Computed values

ZnGeSe3 [R-3] was studied in rVV10, where its theoretical E_gap equals 0.00 eV. Within DFT-r2SCAN, wolframite-type ScTaO4 [P2/c] is found to have a theoretical E_gap of 4.66 eV. Within DFT-HSE06, ZnBeSe2 [I-42d, tetragonal] (+4.5% shear strain between [110] and [001]) is found to have a theoretical E_gap of 3.45 eV. Ba3PbZr2O9 [P-3m1, trigonal] was studied in DFT-HSE06, where its theoretical E_gap equals 4.57 eV. Within r2SCAN+SOC, TiGe3Te8 [P2, monoclinic] is found to have a theoretical E_gap of 0.00 eV. ordered AlAs0.75Sb0.25 [Pmm2, orthorhombic] was studied in DFT-r2SCAN, where its theoretical E_gap equals 1.15 eV. ordered Si0.5Ge0.5 [Amm2, orthorhombic] was studied in DFT (LDA), where its theoretical E_gap equals 0.39 eV. Measurements on Si0.5Ge0.5 (alloy, amorphous) find an optical gap of 1.43 eV (film, hydrogenated a-Si,Ge:H, about 50 at.% Ge, magnetron sputtered, Tauc plot). Within HISS, ordered AgInSe0.5S1.5 [Pm, monoclinic] (remark: doubtful) is found to have a theoretical E_gap of 0.67 eV. Within DFT-HSE06, D019 MoRh3 is found to have a theoretical E_gap of 0.00 eV. Within HISS+SOC, ordered LaP0.25As0.25Sb0.5 [P2/m, monoclinic] (+1% uniaxial strain along [001], other dimensions held) is found to have a theoretical E_gap of 0.00 eV. strontium stannate (SrSnO3) [Imma, orthorhombic] (+4.5% shear strain between [001] and [100]) was studied in DFT-HSE06, where its theoretical E_gap equals 3.50 eV. Experiment gives unstrained SrSnO3 (Pnma) an optical gap of 4.1 eV (roughly, an indirect gap, at an unstated temperature). Within DFT-HSE06, ordered In1.5Ga0.5NAs [Cm, monoclinic] (-0.5% biaxial strain in the (010) plane) is found to have a theoretical E_gap of 0.00 eV. HgGeF6 [R-3, rhombohedral] was studied in DFT-HSE06, where its theoretical E_gap equals 4.88 eV. titanium arsenide (TiAs) [P-6m2, hexagonal] (-3% biaxial strain in the (0001) plane) was studied in HSE12s, where its theoretical E_gap equals 0.00 eV. Measurements on unstrained TiAs (P63/mmc) find a band gap of 0 eV (metallic, no gap). ordered Hf0.5Ti0.5SnC2 [P3m1, trigonal] (-2% biaxial strain in the (11-20) plane) was studied in GW (G₀W₀@r2SCAN), where its theoretical E_gap equals 1.75 eV. Within DFT-r2SCAN, ordered Mg0.75Zn0.25Te [R-3m, rhombohedral] (remark: doubtful: the gap is so narrow that the bands may be crossed or inverted) is found to have a theoretical E_gap of 0.10 eV. Within WC, Rh5Sn [Cmmm] is found to have a theoretical E_gap of 0.00 eV. Ge2Si3C3 [P3m1, trigonal] (+1.5% shear strain between [11-20] and [1-100]) was studied in DFT-r2SCAN, where its theoretical E_gap equals 0.00 eV. Within HSE06+D3(BJ), Tl4BiSb3 [I4/mmm] (on the lattice of In4BiSb3) is found to have a theoretical E_gap of 0.00 eV. Ti3Fe2Zn [P4/mmm, tetragonal] (at 5 GPa) was studied in HSEsol, where its theoretical E_gap equals 0.00 eV. Within HSE06+D3(BJ), BiInSb2Te6 [Cm, monoclinic] is found to have a theoretical E_gap of 0.56 eV. Zn2CdAl2 [I4/mmm, tetragonal] (on the lattice of Zn2InAl2) was studied in DFT-PBEsol, where its theoretical E_gap equals 0.00 eV. Within DFT-HSE06, ordered Cd0.125Hg0.125Zn0.75S [P3m1, trigonal] is found to have a theoretical E_gap of 1.87 eV. chalcopyrite zinc tin nitride (+0.5% biaxial strain in the (001) plane) was studied in M06-SX, where its theoretical E_gap equals 1.60 eV. GaB2NAs2 [P3m1, trigonal] was studied in PBE0, where its theoretical E_gap equals 1.56 eV. Sn3S4Se2 [P3m1] was studied in HISS, where its theoretical E_gap equals 1.82 eV. YNi6P4 [P-6m2, hexagonal] was studied in DFT-HSE06, where its theoretical E_gap equals 0.00 eV. BeCd3Se2Te2 [Fmm2] was studied in DFT-PBEsol, where its theoretical E_gap equals 0.85 eV. Ca3Al4Zn2 [P-62m, hexagonal] (on the lattice of Ca3Al4Sn2) was studied in DFT (LDA), where its theoretical E_gap equals 0.00 eV. PbMg4Se5 [Imm2, orthorhombic] (on the lattice of PbCd4Se5) was studied in DFT-HSE06, where its theoretical E_gap equals 2.40 eV. Within r2SCAN+D3(BJ), SrCaAuSb [F-43m, cubic] is found to have a theoretical E_gap of 0.71 eV. Within GW (G₀W₀@HSE06), SrZnTeO5 [C2/c, monoclinic] is found to have a theoretical E_gap of 4.80 eV.